* orthorhombic Ba₂Pt₂H (Immm): r²SCAN mass density 7.95 g cm⁻³, signed distance to the hull of all other phases (positive above) 156 meV atom⁻¹, cohesive energy (E_coh) 4.22 eV per atom, density of states at the Fermi energy 0.41 per eV per atom
* rhombohedral Ba₂LaN₂ (R3̄m): r2SCAN+rVV10 net spin moment 0.00 μ_B/atom
* cubic PtIn₆Ga₂O₈ (Fm3̄m): r²SCAN mass density 7.58 g cm⁻³, signed distance to the hull of all other phases (positive above) -36 meV atom⁻¹, cohesive energy (E_coh) 4.52 eV per atom
* hexagonal ScAlCO (P6₃mc), gap: HSE06: the Bethe-Salpeter equation (on r2SCAN's bands) S1 exciton binding energy (BSE) 0.220 eV, splitting between the lowest singlet and the lowest bright exciton 28 meV, total oscillator strength density of the lowest-lying bright exciton 0.45 per nm³, oscillator strength of the first bright exciton along its strongest polarization direction 1.3 per nm³, ΔEST 60.9 meV
* Hf2CN (P4/mmm), (110) surface: learned potential, on a structure that it relaxed and DFT didn't hydrogen adsorption energy predicted by a machine-learning interatomic potential on a structure optimised by the potential rather than by DFT 0.24 eV
* tetragonal ZnAc₂O₄ (I4/mmm): r²SCAN theoretical energy band gap 0.80 eV
* hexagonal LiIr (P6₃/mmc): r2SCAN+rVV10 net spin moment 0.00 μ_B/atom
* tetragonal Pt₆Sn₂P (I4/mmm): r²SCAN volume 17.0 A^3/atom
* orthorhombic GeRuSe (Pbca): r2SCAN+rVV10 volume 17.4 A^3/atom
* cubic KPd₃Si (Pm3̄m), (100) slab: r2SCAN+rVV10 WF 2.93 eV
* orthorhombic CsPbCl3 (Pnma): r2SCAN+rVV10 volume 34.6 A^3/atom [expt.: CsPbCl3 (Pm-3m): volume 35.22 Å³/atom (diffraction)]
* tetragonal BaLa₂PtO₅ (P4/mbm): r²SCAN volume 15.8 A^3/atom [expt.: volume 15.73 Å³/atom (diffraction)]
* Si: the Si(001) surface with 1 B, 2 Cl and 1 H added, structure e759a8: our DFT code (PBEsol) energy change from the start 0.15 eV
* NiAs-type vanadium monophosphide: r²SCAN mass density 4.86 g cm⁻³, signed distance to the hull of all other phases (positive above) -69 meV atom⁻¹, cohesive energy (E_coh) 4.95 eV per atom, density of states at the Fermi energy 0.38 per eV per atom [expt.: density 5 g/cm³ (specific gravity)]
* rhombohedral Hg₂Zr₅N₄ (R3̄m): r²SCAN signed distance to the hull of all other phases (positive above) 21 meV atom⁻¹, density of states at the Fermi energy 0.42 per eV per atom
* tetragonal Na₂BaSiTe₄ (I4̄2m): HSE theoretical energy band gap 1.27 eV
* 10-micron-thick 4H-BP at a doping level of 1e16/cm³: GGA-PBEsol mixing energy relative to the binary end members 2.0 meV atom⁻¹
* spinel MgRh2O4 (Fd-3m): r2SCAN+rVV10 volume 11.1 A^3/atom [expt.: volume 11.08 Å³/atom (diffraction)]
* rhombohedral YAcS₂ (R3̄m): r²SCAN mass density 6.42 g cm⁻³, signed distance to the hull of all other phases (positive above) 25 meV atom⁻¹, cohesive energy (E_coh) 5.64 eV per atom, density of states at the Fermi energy 0.44 per eV per atom
* hexagonal LiBaRh₄ (P6̄m2): r²SCAN formation energy from the elements -0.08 eV per atom
* Ge, doped with 10^19.92 cm⁻³ Ga and 10^20 cm⁻³ Sn, grown at 900 °C: VASP (PBEsol) log10 of the p-type carrier density in 1/cm³ 19.92, acceptor binding energy 0.00790 eV
* Al-doped 4H-SiC (10^18.65 cm⁻³) grown at 1600 °C with an anion share of 0.7: HSE06 defect energies in mass action (remark: in holes, at the solubility limit) log10 of the maximum achievable doping in cm⁻³ 18.21
* V2Au6AlC (Pm), no spin: r²SCAN volume 15.3 A^3/atom
* tetragonal Pd₅TlP (P4/mmm): r²SCAN theoretical energy band gap 0.00 eV
* InP, doped with 10^17.3 cm⁻³ Zn, grown at 1000 °C with anion share 0.33 and 10^−1 bar of hydrogen, annealed at 475 °C: HSE (33% exact exchange) defect energies in mass action log10 of the p-type carrier density in 1/cm³ 17.27, log10 of the number of compensating elementary charges per cm³ 13.49, solid solubility as log10(atoms/cm³) 20.15, supersaturation in energy terms -0.895 eV
* ErPS (Pnma): r²SCAN (remark: 4f levels left out) theoretical energy band gap 0.32 eV
* tetragonal CdAl₂Te₄ (I4̄2m): HSE06+D3 volume 30.4 A^3/atom
* hexagonal LiTlSO₄ (P6₃): r2SCAN+rVV10 theoretical minimum direct band gap 5.09 eV
* hexagonal KLi₂Sb (P6₃/mmc), H interstitial: the study of a defect (r2SCAN, against HSE06's band edges) defect formation energy E_f (EF at midgap, most favorable chemical potentials) 0.80 eV
* rhombohedral CoAl₃O₆ (R3): r²SCAN theoretical energy band gap 2.43 eV
* RbGaH2 (Pnma): r²SCAN mass density 3.28 g cm⁻³, cohesive energy (E_coh) 2.37 eV per atom
* tetragonal Ba₃Y₂O₅Se (P4/mmm): r²SCAN volume 20.3 A^3/atom